crystal & space group & case & method & remark & magnetic moment [μB per atom] & expt. \\
\hline
Fe$_5$BGe$_2$ & I4/mcm & biaxially strained by +3% in the (100) plane, cell otherwise fixed & r2SCAN meta-GGA & - & 1.5 & - \\
Nb$_2$MoIr$_3$Co$_6$ & Pmmm & (001) in-plane biaxial strain of +1.2% & r2SCAN meta-GGA & doubtful: the cells may be in different spin or electronic states, so their differences needn't come from the stated change & 0.3 & - \\
TaCo$_7$ & Fm$\bar{3}$m & - & DFT-LDA & - & 1.0 & - \\
MnAu & P4/mmm & with the lattice vectors of MnPd & r2SCAN+rVV10 & - & 0.0 & - \\
CoNi7B4 & Amm2 & +2% uniaxial strain along [001], other dimensions held & SOGGA & - & 0.1 & - \\
VSe2 & P42/mnm & - & PBEsol+SOC & - & 0.1 & - \\
alpha-O & C2/m & - & rev-vdW-DF2 & doubtful: a reported test of magnetic order or of stability may not show what is said of it & 1.0 & - \\
LiFeI$_4$ & P2/m & antiferromagnetic order between adjacent (001) planes & r2SCAN+rVV10 & doubtful: a label or description may not fit the structure that was computed & 0.0 & - \\
Ba$_3$Ta$_2$CrO$_9$ & P$\bar{3}$m1 & uniaxial [0001] strain of +2%, laterally clamped & HSE06 hybrid DFT & - & 0.1 & - \\
CrPt$_4$AuP & P4/mmm & - & BEEF-vdW & - & 0.6 & - \\
C$_6$H$_{18}$Cr$_2$N$_{12}$ & R$\bar{3}$ & pressurized to 4 GPa & rVV10 & - & 0.2 & - \\
CoPd4In5 & P4/mmm & - & r2SCAN meta-GGA & - & 0.1 & - \\
BaMn2F6 & P-31m & spins 120° spiral & GGA-PBEsol & - & 0.0 & - \\
VSi2C3 & Cmc21 & Cmc21 order with 44% unlike pairs & r2SCAN meta-GGA & - & 0.2 & - \\
CrNi$_3$ & Pmmm & (001) in-plane biaxial strain of +0.5% & TASK & - & 0.9 & - \\
Mn$_5$Ga$_2$Ge & I$\bar{4}$m2 & (001) in-plane biaxial strain of -2% & GGA-PBEsol & not the ground state & 0.0 & - \\
La$_3$FeO$_6$ & Cmc2$_1$ & antiferromagnetic order between adjacent (001) planes & WC & - & 0.0 & - \\
HfZr$_3$Co$_4$Pt$_4$In$_4$ & P$\bar{4}$3m & two-up, two-down spin sequence & DFT-LDA & - & 0.0 & - \\
Fe5CoPt6 & Immm & - & r2SCAN meta-GGA & - & 1.7 & - \\
brownmillerite Sr$_2$Fe$_2$O$_5$ & Pbcm & ε_[010] = +1.6%, uniaxial & HSE06 hybrid DFT & - & 1.1 & - \\
PuGe3 & Pm-3m & - & DFT-LDA & not the ground state & 1.2 & - \\
Fe$_6$Si & R$\bar{3}$m & in the ferromagnetic phase & rSCAN & - & 2.1 & - \\
Ti3Sn & Pm-3m & on the lattice of Sc3Sn & WC & - & 0.5 & - \\
Co$_3$AlCu$_3$ & Imm2 & - & GGA-PBEsol & - & 0.6 & - \\
Pr$_2$Zr$_2$O$_5$S$_2$ & I4/mmm & pressurized to 5 GPa & r2SCAN meta-GGA & - & 0.4 & - \\
HfFe4Zr & F-43m & +2% uniaxial strain along [001] & DFT-LDA & - & 0.7 & - \\
Heusler MnCo$_2$Si & - & biaxially strained by +2% in the (111) plane, cell otherwise fixed & r2SCAN meta-GGA & - & 1.3 & unstrained MnCo2Si (L2_1 full Heusler, Fm-3m): saturation moment per atom 1.268 μB (4 K, neutron diffraction) \\
MnIrCoSn & F$\bar{4}$3m & ε_[110] = +2%, uniaxial & GGA-PBEsol & - & 1.3 & - \\
ScHfCoZn & P4mm & antiferromagnetic order between adjacent (100) planes & GGA-PBEsol & doubtful & 0.0 & - \\
LaIrSbO$_6$ & P312 & with the lattice vectors of LaTaSbO$_6$ & GGA-PBEsol & - & 0.1 & - \\
Fe$_7$AlN$_2$ & P4/mmm & with the lattice vectors of Fe$_7$InN$_2$ & GGA-PBEsol & - & 1.2 & - \\
FeGaO$_4$ & P2$_1$/c & - & r2SCAN meta-GGA & not the ground state & 0.5 & - \\